When SrCaGe in Pnma, No. 62 is calculated with r2SCAN+rVV10, the D_calc is 3.69 g cm⁻³, the energy relative to the most stable decomposition products is -32 meV atom⁻¹ and the cohesive energy is 3.49 eV/atom. We ran r2SCAN+U on CuMo2O6 in Amm2 and found that its cell volume per atom is 12.7 A^3/atom. We ran r²SCAN on Ba5Ru6O24 in P-1 (remark: the magnetic order is undecided) and found that its net magnetization is 0.17 μB/atom. We ran r²SCAN on the (111) surface plane of VMn in Pm3̄m, No. 221 and found that its E_surf is 2.60 J m-2. When CaSn₃Te₄ in I4₁32, No. 214 is calculated with HSE06, the theoretical band-gap energy is 1.01 eV. We ran r²SCAN on Tl2ZrO3 in Pnma and found that its cell volume per atom is 22.1 A^3/atom. We ran G0W0 with spin-orbit coupling on W3TeSe5 in Cmc21 and found that its theoretical band-gap energy is 1.26 eV. When Sc₆Cu₂O in P2₁/c, No. 14 is calculated with r2SCAN+rVV10, the cell volume per atom is 18.0 A^3/atom. When Sr16Ti6IrNbO32 in P-1 is calculated with r2SCANh, the theoretical band-gap energy is 2.00 eV. We ran r2SCAN+rVV10 on RbKSn₂O₃ in R3̄m, No. 166 and found that its net magnetization is 0.00 μB/atom. We ran r²SCAN on the (101̄7) surface plane of Nb₃ReOs in R3̄m, No. 166 and found that its E_surf is 3.04 J m-2. When LaHf₂NbN₄ in R3̄m, No. 166 is calculated with PBEsol, the shear modulus is 152 GPa and the elastic modulus is 376 GPa. When Fe₅Al₄ in I4/mmm, No. 139 is calculated with r²SCAN, the net magnetization is 1.38 μB/atom. We ran r²SCAN on Re7MnB16 in P-6m2 and found that its cell volume per atom is 8.9 A^3/atom. When Fe₂TaSi in Fm3̄m, No. 225 is calculated with r²SCAN, the shear modulus is 116 GPa and the elastic modulus is 295 GPa. We ran HSE06 on ferroelectric perovskite CdTiO₃ in Pna2₁, No. 33 and found that its theoretical band-gap energy is 3.98 eV. Measurements on CdTiO3 (Pnma) find a band gap of 2.8 eV (powder, diffuse reflectance).